Task: estimate the r²SCAN shifted to the HSE06 gap result for La2CuPtO6 (space group C2/m).
Answer: static refractive index n(0) 2.41, electronic contribution to the dielectric constant 5.80, RI at 589 nm 2.55, birefringence in the long-wavelength limit 0.169, birefringence value (Δn) at λ = 589 nm 0.249 and Abbe number 10

Q: What does DFT-r2SCAN give for LaIr2In7 (space group I4/mmm)?
A: The per-atom electron population of the occupied La(5d) states is 2.5, the occupied La 5d band centre relative to EF is -2.20 eV, the per-atom electron population of the occupied La(4f) states is 0.1, the occupied La 4f band centre relative to EF is -1.23 eV, the per-atom electron population of the occupied Ir(5d) states is 8.2 and the occupied Ir 5d band centre relative to EF is -2.30 eV.

Task: estimate the DFT-HSE06 result for rubidium platinum oxide (RbPtO₂) (space group No. 63).
Answer: calculated energy gap 1.66 eV

Task: estimate the DFT-r2SCAN result for bismuth arsenate (space group No. 63).
Answer: formation energy from the elements -1.42 eV/atom
Measurements on BiAsO4 (phase not stated) find a formation enthalpy of -795.21 kJ/mol (298.15 K).

Q: What does r²SCAN+U give for Cr₃O(PO₄)₃ (space group No. 11)?
A: The ⟨V_Bader⟩(Cr) is 7.6 Å^3, the ⟨V_Bader⟩(P) is 2.8 Å^3 and the ⟨V_Bader⟩(O) is 15.0 Å^3.

Q: What does DFT-r2SCAN give for the Mn-Pt-Al compound MnPt₆Al (space group No. 123)?
A: The Mn-projected spin moment magnitude from a calculation with spin-orbit coupling is 4.07 Bohr magnetons, the Pt-projected spin moment magnitude from a calculation with spin-orbit coupling is 0.09 Bohr magnetons and the total spin magnetic moment with spin-orbit coupling is 4.48 μB per formula unit.

Task: estimate the r²SCAN+rVV10 result for C₆H₄BCl₃N₂Se (space group No. 12).
Answer: cell volume per atom 14.0 Å3/atom
Experiment gives C6H4BCl3N2Se (C2/m) a volume of 14.43 Å³/atom (296 K, diffraction).

Q: What does DFT-r2SCAN give for the Sr-Ni-Rh-Ga compound Sr₂NiRhGa₄ (space group No. 38)?
A: The optical absorption per unit volume of a small spherical particle in water between 400 and 700 nm is 27 μm²/μm³ and the optical absorption per unit volume of a small spherical particle in water between 700 and 1350 nm is 5.6 μm²/μm³.

Task: estimate the r²SCAN+rVV10 result for C₁₄H₆CrO₆S (space group No. 2).
Answer: ⟨q_Bader⟩(Cr) 1.25 e, ⟨q_Bader⟩(H) 0.10 e, ⟨q_Bader⟩(C) 0.38 e, ⟨q_Bader⟩(O) -1.20 e and ⟨q_Bader⟩(S) 0.11 e

Q: What does DFT-r2SCAN give for the Mg-Pd-Bi compound Mg₄Pd₅Bi₄ (space group No. 160)?
A: The ⟨q_Bader⟩(Mg) is 1.59 e, the ⟨q_Bader⟩(Pd) is -1.12 e and the ⟨q_Bader⟩(Bi) is -0.19 e.

Task: estimate the DFT-r2SCAN result for KSrNb2O6F (space group Immm).
Answer: formation energy from the elements -3.12 eV/atom

Task: estimate the DFT-r2SCAN result for YRh4GaSn2 (space group R-3m).
Answer: CIELAB lightness L* 73, CIE a* 2, b* coordinate in CIELAB colour space -2 and chroma (C*ab) 3